Task: estimate the PBEsol+SOC result for VMoP2 (space group Pmm2) (1 + 1 superlattice).
Answer: computed band gap 0.00 eV

Q: What does DFT (PBEsol) give for LaAuMn2 (space group #160) (remark: not the ground state)?
A: The magnetic moment is 1.63 μB per atom.

Task: estimate the BEEF-vdW result for TaNb2N3 (space group Cm).
Answer: volume 11.0 Å³ per atom

Q: What does PBEsol+SOC give for zinc-blende CaTe?
A: The computed smallest direct gap is 2.784 eV.

Task: estimate the DFT (PBEsol) result for Cd3S2Se (space group #71).
Answer: formation energy -0.53 eV per atom

Experimentally, unstrained CuCNS (Pbca) has a volume of 16.53 Å³/atom (diffraction).
Task: estimate the DFT (PBEsol) result for beta-CuCNS (space group #186) (+1% biaxial strain in the (10-10) plane).
Answer: volume 16.7 Å³ per atom

As measured, CaAl2Si2O8 (anorthite, P-1) has a density of 2.76 g/cm³ (298 K, X-ray).
Task: estimate the DFT (r2SCAN) result for CaAl2Si2O8 (space group #147).
Answer: lattice constant a 5.110 Å, lattice constant c 7.363 Å, density 2.774 g/cm³, mean distance to the nearest neighbour 1.693 Å and mean distance from Si to its 4 nearest neighbours 1.626 Å

Q: What does DFT (PBEsol) give for YPdGa2Al4 (space group #123)?
A: The lowest optical phonon at the zone centre (negative if imaginary) is 53.94 cm⁻¹, the resistivity from phonons at 300 K (in the basal plane) is 17.31 μΩ cm, the resistivity from phonons at 300 K (along c) is 38.00 μΩ cm, the electron-phonon coupling constant λ is 0.385 and the electrons' mean free path at 300 K is 12.28 nm.

Q: What does DFT (PBEsol) give for Ca2Mg4Te3S3 (space group #12)?
A: The longitudinal speed of sound in a polycrystal is 4.532 km/s, the transverse speed of sound in a polycrystal is 2.644 km/s and the elastic Debye temperature is 304.5 K.

Task: estimate the hybrid DFT (HSE06) result for ordered SnSe0.75S0.25 (space group #8) (remark: doubtful: it includes the strain energy of another functional's geometry).
Answer: energy of mixing from SnS and SnSe in the P21/m structure 1.295 meV/atom

Experimentally, Pb0.5Sn0.5Te (alloy, cubic rocksalt, Fm-3m) has a highest zone-centre phonon of 41.13 cm⁻¹ (300 K, inelastic neutron scattering).
Q: What does hybrid DFT (HSE06) give for PbSnTe2 (space group R3m) (remark: without LO-TO splitting)?
A: The highest zone-center phonon is 139 cm⁻¹.

Task: estimate the PET-MAD-S 1.6+D3(BJ) (machine-learned potential) result for NaAlP2Se4S2 (space group #1).
Answer: volume 23.0 Å³ per atom

Q: What does SCAN give for ordered Mg0.8Zn0.2O (space group #87) (+0.5% biaxial strain in the (100) plane)?
A: The computed band gap is 4.01 eV.

Task: estimate the PBE0 result for Ca3MgAsSe2Cl (space group #71).
Answer: computed band gap 2.84 eV

Q: What does DFT (r2SCAN) give for SnC (space group P3m1) (+2.4% biaxial strain in the (0001) plane) (remark: without LO-TO splitting)?
A: The highest zone-center phonon is 646 cm⁻¹.

Task: estimate the N12 result for Hf2Ru (space group #123).
Answer: density of states within about 0.4 eV of the Fermi level 0.742 states/eV per atom

Task: estimate the DFT (r2SCAN) result for TiSi3C4 (space group #156) (+2.4% uniaxial strain along [1-100]).
Answer: energy relative to the unstrained cell 7.619 meV/atom and uniaxial stress, positive in tension 9.300 GPa

In the lab, unstrained Al2O3 (phase not stated) shows a band gap of 9.0 eV.
Q: What does rMGGAC give for Al2O3 (space group #36) (+3% biaxial strain in the (001) plane, other dimensions held)?
A: The computed band gap is 4.99 eV.

Task: estimate the r2SCAN+SOC result for WMoGeSi3 (space group #38).
Answer: formation energy -0.26 eV per atom

Q: What does DFT (PBEsol) give for Na2MoO2Se2 (space group #15)?
A: The lowest optical phonon at the zone centre (negative if imaginary) is 25.22 cm⁻¹, the mean electronic relative permittivity is 4.809 and the long-wavelength refractive index (mean over directions) is 2.193.

Task: estimate the DFT (r2SCAN) result for IrNiCuAl (space group F-43m) (on the lattice of IrPtCuAl).
Answer: mean distance to the nearest neighbour 2.592 Å and mean distance from the Ni site to its 8 nearest neighbours 2.592 Å

Task: estimate the PBEsol+SOC result for In2Al2AsP3 (space group P3m1).
Answer: volume 23.4 Å³ per atom

Q: What does hybrid DFT (HSE06) give for SrCaAl2 (space group Amm2)?
A: The lowest optical phonon at the zone centre (negative if imaginary) is 119.5 cm⁻¹.

Q: What does PET-MAD-S 1.6 (machine-learned potential) give for SrCuSbF (space group #129)?
A: The shear modulus (Hill average) is 25.19 GPa, the Young's modulus (Hill average) is 65.77 GPa, the elastic constant C11 is 83.82 GPa, the elastic constant C12 is 47.72 GPa, the elastic constant C13 is 45.60 GPa and the elastic constant C33 is 66.67 GPa.

Q: What does DFT (r2SCAN) give for KAlF2Cl2 (space group #123)?
A: The lowest optical phonon at the zone centre (negative if imaginary) is 109.7 cm⁻¹.

In experiments on unstrained Cu2CdGeSe4 (Pmn21), the highest zone-centre phonon is 277 cm⁻¹ (powder, 295 K, micro-Raman).
Q: What does GAM give for stannite Cu2CdGeSe4 (space group I-42m) (-3.6% biaxial strain in the (001) plane) (remark: without LO-TO splitting)?
A: The highest zone-center phonon is 250 cm⁻¹.

Task: estimate the r2SCAN+D3(BJ) result for CsBaAs (space group #129).
Answer: computed band gap 1.08 eV

Q: What does DFT (r2SCAN) give for AgAu5Sn2 (space group #139)?
A: The formation energy is 0.02 eV per atom.

Task: estimate the PBE0 result for CsK2CeCl6 (space group #146).
Answer: magnetic moment 0.10 μB per atom

Task: estimate the rev-vdW-DF2 result for Mg3GeO (space group #221).
Answer: longitudinal speed of sound in a polycrystal 6.678 km/s, transverse speed of sound in a polycrystal 4.086 km/s and elastic Debye temperature 544.9 K

Q: What does r2SCAN+rVV10 give for CdZn2Te3 (space group #156) (at 1.5 GPa)?
A: The volume is 29.3 Å³ per atom.

Q: What does HSE12 give for MgScTi (space group #156)?
A: The density of states within about 0.2 eV of the Fermi level is 0.558 states/eV per atom, the mean Fermi velocity is 2.790 10⁵ m/s, the shear modulus (Hill average) is 44.16 GPa, the Young's modulus (Hill average) is 107.9 GPa, the elastic constant C11 is 139.9 GPa and the elastic constant C12 is 43.03 GPa.